First-principles data

Formula  Space group  System  Theory  Remark  Result  experiment
HfPtZn  P2₁/m  -  HSE06 hybrid DFT  -  cell volume per atom 17.2 Å3/atom  -
BeCd₃Te₄  P4̄3m  -  HSE06 hybrid DFT  -  Γ-point frequency of the computational cell's topmost phonon branch 394.9 cm^-1  -
YLiO2  P63/mmc  -  r2SCAN meta-GGA  -  static εr 17.1  -
Ir5Pt  Cmmm  -  HSE12s  without LO-TO splitting  highest phonon wavenumber at q = 0 (without LO–TO splitting) 211 cm^-1  -
In₄As₂NP  Cm  at 1 GPa  r2SCAN meta-GGA  -  wavenumber of the lowest-lying optical phonon at the Brillouin zone centre (negative if imaginary) 34.91 cm^-1  -
PdAl2  Fm-3m  -  TM  -  cell volume per atom 17.0 Å3/atom  -
L12 TiPd₃  -  under uniaxial strain of +1.5% in the [111] direction  CHGNet 0.3.0 (machine-learned potential)  -  wavenumber of the lowest-lying optical phonon at the Brillouin zone centre (negative if imaginary) 72.05 cm^-1  -
ordered Ta₀.₅Nb₀.₅Al₃  P4/mmm  at the lattice parameters of TaNbW₆  r2SCAN meta-GGA  without LO-TO splitting  highest phonon wavenumber at q = 0 (without LO–TO splitting) 290 cm^-1  -
AlIn₃GeO₈  Cm  -  DFT (PBEsol)  -  E_form -1.81 eV per atom  -
MgZn3O4  P-43m  -  AM05  -  theoretical minimum vertical band gap 1.428 eV  Mg0.25Zn0.75O (alloy, wurtzite, P63mc): band gap 3.8 eV (film, 300 K, optical absorption)
InGa₅N₆  P3m1  -  MACE-MPA-0+D3(BJ) (machine-learned potential)  without LO-TO splitting  highest phonon wavenumber at q = 0 (without LO–TO splitting) 699 cm^-1  -
Cs₄Au₂HCl  P2/m  -  r2SCAN meta-GGA  doubtful  effective mass of electrons 0.58 m_e  -
Gd3CoSn  Pm-3m  -  DFT (PBEsol)  -  E_form -0.38 eV per atom  -
Nb5Ag  Cmmm  -3% uniaxial strain along [100]  r2SCAN meta-GGA  -  lattice constant a 4.547 Å; cell length b 13.65 Å; lattice parameter c 3.418 Å; density ρ 8.961 g/cm^3; mean NN distance 2.817 Å; d_min(Nb–first shell) 2.794 Å  -
chalcopyrite AgAlS2  I-42d  -  r2SCAN meta-GGA  -  E_form -0.92 eV per atom  -
MgAg₂Al₂  C2/m  at 4.5 GPa  HSE06 hybrid DFT  -  DOS within ~0.2 eV of EF 0.188 states/eV per atom  -
Zr₂InS  R3m  -  PET-MAD-S 1.6 (machine-learned potential)  doubtful: it relaxed to a cell whose proportions differ from the given one's by over 8%  single-crystal elastic constant C44 70.40 GPa; polycrystalline Poisson's ratio ν (Hill average) 0.331; longitudinal sound velocity vl (polycrystalline) 5.066 km s⁻¹; vt (polycrystal) 2.545 km s⁻¹; elastic Debye temperature θD 310.0 K  -
NaHSe  R3m  -  DFT-LDA  -  E_form -0.62 eV per atom  NaHSe (II, R-3m): formation enthalpy -27.8 kcal/mol
NiCuAl  Imm2  on the lattice of PtCuAl  DFT-LDA  -  DOS within ~0.2 eV of EF 0.483 states/eV per atom; mean carrier speed at the Fermi energy 6.216 10⁵ m/s  -
V₂Nb₂CN  P3m1  -  BEEF-vdW  -  cell volume per atom 12.4 Å3/atom  -
Ca3Ga2As4  C2/c  -  DFT-LDA  doubtful: it includes the strain energy of another functional's geometry  E_form -0.88 eV per atom  -
LaY₂In  P4/mmm  -  MACE-MPA-0 (machine-learned potential)  -  B0 46 GPa  -
VNi5  F-43m  on the lattice of ZrNi5  DFT (PBEsol)  -  wavenumber of the lowest-lying optical phonon at the Brillouin zone centre (negative if imaginary) 51.82 cm^-1  -
CsPSSe₂  Immm  -  HSE06 hybrid DFT  -  theoretical band gap Eg 2.40 eV  -